Simulation summary

When RbKS (Pnma) is calculated with PET-OMat-S+D3(BJ) (machine-learned potential), the formation energy is -1.2 eV per atom. When CsTaBr₆ (C2/m) is calculated with vdW-DF-C09 (remark: doubtful: it relaxed to a cell whose proportions differ from the given one's by over 8%), the formation energy is -1.7 eV per atom. When Ca₂MgHgP₄ (I4̄m2) is calculated with MACE-MPA-0 (machine-learned potential), the frequency of the lowest Γ-point optical mode (negative values denote imaginary frequencies) is -351.9 cm⁻¹. When InGa₃P₂Sb₂ (Cc) is calculated with SCAN0 (remark: doubtful), the computed energy gap is 0.8 eV. We ran r2SCAN+D4 on CH₄N₂S (P2₁/c) (at 4 GPa) and found that its computed energy gap is 4.3 eV. When Ti₄Ru₂NiAl₉ (P4mm) is calculated with HSE06, the formation energy is -0.5 eV per atom. We ran rev-vdW-DF2 on La₂Mn₃ZnSi₄ (P4̄m2) (spin-unpolarized) and found that its density of states within about 0.2 eV of the Fermi energy is 1.132 states/eV per atom. When Ru₉Pt (P6̄m2) is calculated with WC, the computed energy gap is 0.0 eV. When Nb₄Al₃ (I4/mmm) ((001) in-plane biaxial strain of -1.5%) is calculated with PBEsol, the computed energy gap is 0.0 eV. We ran G0W0+BSE on AgS₂TaO₇ (Cmcm) and found that its binding energy of the first direct exciton is 0.802 eV, its reflectivity at 589 nm is 11.00 % and its 589 nm refractive index is 1.993. We ran HSE06 on In₃GaAl₂As₆ (Cm) ((001) in-plane biaxial strain of +1.2%) and found that its distance from Ga to its farthest first-shell neighbor is 2.511 Å and its strain component in the direction normal to (001) is -0.957 %. We ran r²SCAN on V₄MnRu (P4/mmm) (under +1.5% shear between [100] and [001]) and found that its average nearest-neighbor distance ⟨d_NN⟩ is 2.522 Å, its min. Ru–1NN distance is 2.565 Å and its distance from Ru to its farthest first-shell neighbor is 2.585 Å. When Hg₂MgZnSe₄ (Aem2) is calculated with r²SCAN, the configurational energy (I4̄ ordering taken as zero) is -0.721 meV per atom. We ran LDA+U on Sr₂NiSeO₆ (I4/m) (lattice parameters set to Sr₂NiTeO₆ values) and found that its net spin moment is 0.2 μB/atom. When γ′-Ni₃Al is calculated with PBEsol, the C12 is 168.9 GPa, the C44 is 143.9 GPa, the largest local spin magnetic moment μ_spin is 0.239 μ_B, the Poisson's ratio (Hill) is 0.299, the longitudinal wave velocity of the polycrystalline aggregate is 6.500 km/s and the polycrystalline transverse sound velocity is 3.482 km/s. Experiment gives it a C12 of 149 GPa (L1_2, extrapolated to 0 K), a C44 of 120 GPa (γ'), an ordered moment of 0.075 μB (cubic Cu3Au type (L1_2), for Ni, magnetisation) and a Poisson's ratio of 0.305 (cubic L12, ceramic, 300 K). When Na₂GeSSe₂ (Cmc2₁) (lattice parameters set to Ag₂GeSSe₂ values) is calculated with r²SCAN, the photon energy at which the absorption coefficient reaches 10 μm⁻¹ is 2.662 eV, the reflectivity at 589 nm is 17.77 %, the 589 nm refractive index is 2.458, the 589 nm extinction coefficient is 0.001, the 193 nm refractive index is 2.215 and the 193 nm extinction coefficient is 1.698. We ran HSE06 on Ta₂MnPd₉ (I4/mmm) (uniaxial strain ∥ [100]: -2.4%) (remark: not the ground state) and found that its density of states within about 0.4 eV of the Fermi energy is 0.344 states/eV per atom, its degree of spin polarisation around E_F is 13.21 %, its largest local spin magnetic moment μ_spin is 4.542 μ_B and its uniaxial tensile stress (negative in compression) is -7.175 GPa. We ran PBEsol on Mg₃HgZn₄Se₈ (P3m1) and found that its formation energy is -0.8 eV per atom. When TiFePd₂ (I4/mmm) is calculated with PBEsol, the C12 is 170.3 GPa, the C13 is 141.9 GPa, the C33 is 300.8 GPa, the C44 is 112.4 GPa, the largest local spin magnetic moment μ_spin is 2.591 μ_B and the Poisson's ratio (Hill) is 0.297. When Bi₂Sb₂STe₅ (R3m) is calculated with HSE06+D3, the cell length a is 4.252 Å, the unit cell dimension c is 61.06 Å, the crystallographic density D_x is 6.938 g/cm3, the average nearest-neighbor distance ⟨d_NN⟩ is 2.980 Å, the min. Bi–1NN distance is 2.768 Å and the distance from Bi to its farthest first-shell neighbor is 3.205 Å. We ran HSE03 on Hf₃TiS₅Se₃ (P3m1) and found that its computed energy gap is 0.3 eV. When TiRhP (Pnma) (lattice parameters set to ZrRhP values) is calculated with HSEsol, the computed energy gap is 0.0 eV. When Na₂TcFCl₅ (I4mm) is calculated with WC, the density of states within about 0.2 eV of the Fermi energy is 1.110 states/eV per atom. We ran HSE06 on Ta₄Ti₅ (I4/mmm) and found that its volume per atom is 18 Å^3/atom. We ran HSE06+D3 on C₁₄H₁₂N₂O₄ (P1̄) ((001) in-plane biaxial strain of -0.8%) and found that its computed energy gap is 4.2 eV. When BaAu2F12 (P-4m2) is calculated with PET-MAD-S 1.6+D3(BJ) (machine-learned potential), the incompressibility is 18 GPa. When Nb6C5N (P-31m) (-0.5% biaxial strain in the (0001) plane) is calculated with r²SCAN, the volume per atom is 11 Å^3/atom. We ran PBEsol0+SOC on Cs2TiWN4 (I-4) and found that its computed energy gap is 3.2 eV. We ran PBEsol on Ta₂Fe₃Ni₄ (C2/m) (lattice parameters set to V₂Fe₃Ni₄ values) and found that its average nearest-neighbor distance ⟨d_NN⟩ is 2.412 Å and its average distance from the Ta site to its 12 nearest neighbors is 2.503 Å. We ran PBEsol on FePd₆Sb (P4/mmm) and found that its volume per atom is 15 Å^3/atom. When Ru₂Sn₃Pb (Fmm2) is calculated with r²SCAN, the volume per atom is 20 Å^3/atom. We ran B3LYP on CH6F6N3As (R-3m) (at 6 GPa) and found that its computed minimum direct band gap is 5.068 eV.